Computed values

Formula  Symmetry  Case  Method  Result  measured
NiWO4  P2/c  -2% biaxial strain in the (010) plane  DFT-r2SCAN  largest spin moment on one atom 1.655 μB; median energy of the optical transitions 5.835 eV; energy relative to the unstrained cell 8.508 meV/atom; mean in-plane stress, positive in tension -6.261 GPa  NiWO4 (P2/c): ordered moment = 2.25 μB (for Ni, by neutron diffraction, on a single crystal)
BiFeO3  P4mm  +1.5% uniaxial strain along [100]  SCAN  largest spin moment on one atom 3.946 μB  unstrained BiFeO3 (R3c): ordered moment = 3.75 μB (for Fe)